First-principles data

| Crystal | Symmetry | Theory | Result | expt. |
|---|---|---|---|---|
| ThSb2 | P4/nmm | r²SCAN+rVV10 | bulk modulus 80 GPa | - |
| Mg4NiSiH4 | Amm2, orthorhombic | r2SCAN | calculated band gap 0.58 eV | - |
| PrAlO3 | R-3c, rhombohedral | HSE06 | volume 10.7 Å³ per atom | volume = 10.78 Å³/atom (diffraction) |
| Na3O(CN) | R3m, rhombohedral | r2SCAN | volume 15.1 Å³ per atom | - |